Simulation summary

Formula  Space group  observed  Functional  Average volume per atom [Å³/atom]
Ta8Mn  I4/mmm  -  DFT-r2SCAN  17.5
chloromenite (Cu₉O₂(SeO₃)₄Cl₆)  -  volume = 16.08 Å³/atom (diffraction)  DFT-r2SCAN  16.0
ScTi₂P  Cmcm, no. 63  -  DFT-r2SCAN  17.1
Rh₂TaGe  Cmcm, no. 63  -  DFT-r2SCAN  15.2
L10 PtZn  P4/mmm  volume = 14.40 Å³/atom (diffraction)  DFT-r2SCAN  14.2
CaTa6Sn6  P6/mmm  -  DFT-r2SCAN  21.4
AgTaS2  P63/mmc  -  DFT-r2SCAN  18.9
Hg₂PaF₇  Cc, no. 9  -  r²SCAN+rVV10  15.5
La₂Mg₅Zn₁₂  R3̄m, no. 166  -  DFT-r2SCAN  18.1
LuNi5Sn  Pnma  -  DFT-r2SCAN  13.7
Ti3GeC  Pnma  -  DFT-r2SCAN  13.8
SrPd₅Sn₃  Cmcm, no. 63  -  DFT-r2SCAN  21.2
PdAsO₄  C2/c, no. 15  -  DFT-r2SCAN  14.9
CaPdIn  Pnma, no. 62  -  DFT-r2SCAN  22.6
Mg₃NiGa₃  C2/m, no. 12  -  DFT-r2SCAN  17.8
Na4(O2)3  Cc  -  DFT-r2SCAN  11.8
BaCu2  P6/mmm  -  DFT-r2SCAN  24.5
ZrGeTeSe₃  Cmc2₁, no. 36  -  r²SCAN+rVV10  25.9
Nd₂Br₅  P2₁/m, no. 11  -  r²SCAN+rVV10  30.6
K₂PuF₆  Immm, no. 71  -  r²SCAN+U  16.8
Na₄MnNp₃N₈  P1̄, no. 2  -  DFT-r2SCAN  13.9
BaNiAl₄  Cmcm, no. 63  -  DFT-r2SCAN  20.2
K₂LiCuCl₆  P2₁/c, no. 14  -  r²SCAN+rVV10  23.4
K3Na3MgBr8  R-3m  -  r²SCAN+rVV10  31.0
Sc₁₀Ge₃Si₃  P6̄2m, no. 189  -  DFT-r2SCAN  19.9
FrPd₂Sb  Pmmn, no. 59  -  r²SCAN+rVV10  29.4
eta-carbide-type W₃Co₃N  -  -  DFT-r2SCAN  11.9
tin thiohypodiphosphate (Sn₂P₂S₆)  R3̄, no. 148  Sn2P2S6 (P21/c): volume = 22.66 Å³/atom (diffraction)  r²SCAN+rVV10  24.1
ZnSn₄  I4/mmm, no. 139  -  DFT-r2SCAN  26.5
Tl₃Ce₃VSe₈  R3̄m, no. 166  -  r²SCAN+rVV10  30.6
TlMoO2(PO4)  Fddd  volume = 14.89 Å³/atom (diffraction)  DFT-r2SCAN  15.0
Sc4SnGeN2  P-6m2  -  DFT-r2SCAN  16.1